crystal	symmetry	case	functional	result	experiment
K2BaOsO6	Fm-3m	-	r²SCAN	formation energy -1.8 eV per atom	-
KNiFeF6	P4_2/mmc	-	r²SCAN	density 3.65 g/cm³; energy above competing phases 22 meV/atom; cohesive energy 4.33 eV/atom	-
CsSc(SeO3)2	P6_3mc	-	r2SCAN+rVV10	net magnetic moment 0.0 μB per atom	-
TaVN	P3m1	-	r²SCAN	volume 12 Å³ per atom	-
KTiO2	R-3m	-	PBEsol+Gutzwiller	mass enhancement by the Gutzwiller approximation 1.14; electronic heat capacity coefficient γ by the Gutzwiller approximation, per formula unit 8.2 mJ/(mol K²); root-mean-square local moment along one axis by the Gutzwiller approximation, on the most magnetic site 1.32 μB	-
Y3C6S2	P-3m1	-	r²SCAN	density 4.20 g/cm³; cohesive energy 6.61 eV/atom; states at Fermi level 0.33 per eV per atom	-
CoMnF6	R-3	-	GGA-PBE	formation energy -2.1 eV per atom	-
RbPt2Al2	I4/mmm	-	r²SCAN	volume 24 Å³ per atom	-
LiThTe2	Fm-3m	-	GGA-PBE	formation energy -0.9 eV per atom	-
K2HfS3	P63/mcm	-	r2SCAN+rVV10	formation energy -1.7 eV per atom	-
Cs3GaTe3	P-62m	-	r²SCAN	volume 50 Å³ per atom	-
RaI2	Pnma	-	r2SCAN+rVV10	density 5.99 g/cm³; energy above competing phases -336 meV/atom; cohesive energy 3.59 eV/atom	density 5.83 g/cm³ (BaI2 type, orthorhombic, X-ray diffraction)
sulvanite Cu3NbSe4	-	-	r²SCAN	net magnetic moment 0.0 μB per atom	-
LuBi2O4Br	P4/mmm	-	vdW-DF-cx	volume 17 Å³ per atom	volume 16.82 Å³/atom (diffraction)
MnPtRh2Se6	R-3	transition: Néel	r2SCAN+rVV10 fit to orders, Monte Carlo	Néel temperature by the fit to orders 77 K	-
YNi2Ge2	I4/mmm	-	r2SCAN+rVV10	formation energy -0.7 eV per atom	-
Rb2MgMnF6	Fm-3m	-	r²SCAN	formation energy -3.3 eV per atom	-
PON	Ima2	-	HSE	calculated band gap 6.9 eV	-
K2LiCoH6	P-3m1	-	GGA-PBE	density 1.89 g/cm³; energy above competing phases -149 meV/atom; cohesive energy 2.51 eV/atom	-
CoRhF6	P-1	-	r2SCAN+U	density 4.69 g/cm³	-
Ba2Lu2S5	Cmcm	-	r2SCAN+rVV10	net magnetic moment 0.0 μB per atom	-
RbCrSnO4	Pm	-	r2SCAN+U	volume 16 Å³ per atom	-
TlIn3Se4	P4/nbm	-	GGA-PBEsol	volume 27 Å³ per atom	-
Li3Mn2NiP3	P4/nmm	-	r²SCAN	density 3.42 g/cm³; energy above competing phases 35 meV/atom; cohesive energy 3.60 eV/atom; states at Fermi level 0.15 per eV per atom	-